Compound, Space group, System, Theory, Result, experiment
lutetium nickel oxide LuNiO3, "R3, no. 146", -, r2SCAN+U, density 8.87 g/cm³; energy above competing phases 67 meV/atom, -
CsCr2OS2, "Pmma, no. 51", -, r2SCAN+rVV10, largest atomic moment 2.77 μB; magnetisation 0.00 T; size of the spin polarisation at Fermi level 0.0 %; lead of parallel spins over the best other order -115 meV per magnetic atom, -
cesium gold phosphide Cs2AuP, "Cmcm, no. 63", -, DFT-PBE, density 5.60 g/cm³; energy above competing phases -87 meV/atom; cohesive energy 2.46 eV/atom, -
alpha-cristobalite AlPO4, -, -, r2SCAN+U, calculated least direct gap 6.31 eV, -
PbLuO2Br, Cmcm, -, DD-r2SCANH with spin-orbit coupling, excess of the least direct gap over the band gap by DD-r2SCANH 1.11 eV, -
YScPd, Pnma, -, DFT-r2SCAN, energy of formation -0.66 eV/atom, -
Co2O(AsO4), "C2/c, no. 15", -, r2SCAN+U, energy of formation -1.33 eV/atom, -
GdCuGa3 intermetallic, "I4mm, no. 107", -, r2SCAN+rVV10, density 8.13 g/cm³; energy above competing phases -30 meV/atom; cohesive energy 4.05 eV/atom; states at Fermi level 0.23 per eV per atom, -
Fe3Co2 intermetallic, "I4/mmm, no. 139", -, DFT-r2SCAN, net moment 2.47 μB/atom, -
PtI3Cl, "Cc, no. 9", -, DFT-r2SCAN, density 5.49 g/cm³; energy above competing phases 20 meV/atom; cohesive energy 2.43 eV/atom, -
Heusler compound Ru2CrSi, -, -, DFT-PBE, energy of formation -0.42 eV/atom, -
α-Sr2CrO4, "I4/mmm, no. 139", "u: 8.0, double counting: following, kelvin: 600", "PBEsol+DMFT at 600 K with U = 8 eV, paramagnetic", "paramagnet's gap by DMFT 0.0 eV; mass enhancement by DMFT 4.7; electronic heat capacity coefficient γ by DMFT, per formula unit 87.2 mJ/(mol K²); paramagnet's largest lasting local moment along one axis by DMFT 1.9 μB; largest instantaneous local moment along one axis by DMFT 2.32 μB", "Sr2CrO4 (I4/mmm): band gap = 0.3 eV (film, in-plane optical conductivity)"
calcium lutetium antimonide Ca3LuSb3, "R3c, no. 161", -, r2SCAN+rVV10, density 5.43 g/cm³; cohesive energy 4.05 eV/atom, -
potassium strontium vanadium oxide KSrVO4, "Pnma, no. 62", -, DFT-r2SCAN, energy of formation -2.88 eV/atom, -
lithium magnesium sulfide Li2MgS2, "P-3m1, no. 164", -, r2SCANh, net moment 0.00 μB/atom, -
PbU2O4Cl4, "C2/m, no. 12", -, r2SCAN+rVV10, energy of formation -2.62 eV/atom, -